{"compound": "YSc2InN4", "space_group": "I-4m2", "system": "-2% uniaxial strain along [001]", "method": "DFT-LDA", "E_strained − E_unstrained [meV/atom]": 5.026, "uniaxial stress (tension positive) [GPa]": -6.893}
{"compound": "PbZrO₃", "space_group": "Pnma", "method": "GGA-PBEsol", "average volume per atom [Å³ per atom]": 13.9, "experimental value": "PbZrO3 (Pbam): volume 14.27 Å³/atom (100 K, diffraction)"}
{"compound": "GeSSe", "space_group": "C2/m", "method": "rev-vdW-DF2", "compression modulus [GPa]": 37}
{"compound": "cubic ZnTe", "method": "GGA-PBE", "remark": "doubtful", "low-frequency dielectric constant": 12.1, "experimental value": "static permittivity 10.1 (300 K)"}
{"compound": "AuAlAsBr", "space_group": "R3m", "method": "GGA-PBE", "E_f [eV/atom]": -0.35}
{"compound": "LiNbO3-type LiTaO₃", "method": "GGA-PBE", "low-frequency dielectric constant": 43.4, "experimental value": "static permittivity 47 (LiNbO3 type, single crystal)"}
{"compound": "Mg5S4Te", "space_group": "R3m", "method": "GGA-PBEsol", "CBM effective mass [m_0]": 0.24}
{"compound": "wurtzite InN", "system": "(0001) in-plane biaxial strain of -1.5%", "method": "r2SCAN meta-GGA", "remark": "doubtful: so small a gap may close between the k-points", "calculated bandgap [eV]": 0.06, "experimental value": "unstrained InN (P63mc): band gap 0.7 eV (approximate)"}
{"compound": "hexagonal Ta5Si3", "space_group": "P63/mcm", "method": "r2SCAN meta-GGA", "remark": "doubtful: the average over energy may be far from the value at the Fermi level itself, and can even change the other way", "mean density of states in a window of roughly ±0.4 eV centred on EF [states/eV per atom]": 0.580}
{"compound": "PtCu₂Al₂", "space_group": "R3m", "method": "SevenNet-l3i5 (machine-learned potential)", "E_f [eV/atom]": -0.32}
{"compound": "ScLaBiFeO₆", "space_group": "R3", "method": "GGA-PBEsol", "calculated bandgap [eV]": 0.77}
{"compound": "YMn₆NiO₁₂", "space_group": "C2/m", "method": "PBE+U", "E_f [eV/atom]": -2.12}
{"compound": "Ag₂AuCl₃", "space_group": "P-3m1", "method": "PBE+D3", "remark": "doubtful: the gap is so narrow that the bands may be crossed or inverted", "calculated direct gap Eg,dir [eV]": 0.262}
{"compound": "Pb₂HfZrO₆", "space_group": "P4/mmm", "method": "mBJ", "remark": "doubtful", "hole conductivity effective mass (directional harmonic mean) [m_0]": 0.611}
{"compound": "GeSb₂S₄", "system": "2D form, in-plane εxx = εyy = +1%", "method": "GGA-PBEsol", "calculated bandgap [eV]": 0.00}
{"compound": "InGa₄Sb₅", "space_group": "I-4m2", "method": "PBE+D3", "calculated bandgap [eV]": 0.00}
{"compound": "Au₂AgIn", "space_group": "P3m1", "method": "GGA-PBEsol", "average volume per atom [Å³ per atom]": 18.2}
{"compound": "Ga₃As₂N", "system": "2D form", "method": "GGA-PBE", "remark": "doubtful", "workfunction [eV]": 4.77}
{"compound": "Ga2AlN3", "space_group": "P3m1", "system": "-2.4% uniaxial strain along [11-20]", "method": "DFT-LDA", "calculated bandgap [eV]": 2.55, "experimental value": "Ga2AlN3 (alloy, P63mc): band gap 4.09 eV (film, photoluminescence peak)"}
{"compound": "BaSrNiO₃", "space_group": "Imm2", "method": "CHGNet 0.3.0 (machine-learned potential)", "lowest Γ-point phonon frequency excluding acoustic modes (imaginary reported as negative) [cm-1]": 72.88}
{"compound": "Janus SnSSe", "system": "+1.2% [11-20] uniaxial strain", "method": "PBE+D3(BJ)", "lattice parameter along the a axis [Å]": 3.758, "cell parameter along the c axis [Å]": 5.880, "D_calc [g/cc]": 5.264, "average distance from each atom to its closest neighbor [Å]": 2.636, "shortest Se–neighbor distance in the first coordination shell [Å]": 2.695, "largest Se–ligand distance in the first coordination shell [Å]": 2.709}
{"compound": "Al₄As₃Sb", "space_group": "R3m", "system": "(10-10) in-plane biaxial strain of +3.6%", "method": "GGA-PBE", "CBM effective mass [m_0]": 0.09}
{"compound": "Mg₃PSb", "space_group": "Pmm2", "method": "GGA-PBEsol", "remark": "doubtful: the gap is so narrow that the bands may be inverted", "hole conductivity effective mass (directional harmonic mean) [m_0]": 0.381}
{"compound": "monoclinic HfO2", "space_group": "P21/c", "method": "GGA-PBE", "average volume per atom [Å³ per atom]": 11.7, "experimental value": "volume 11.53 Å³/atom (diffraction)"}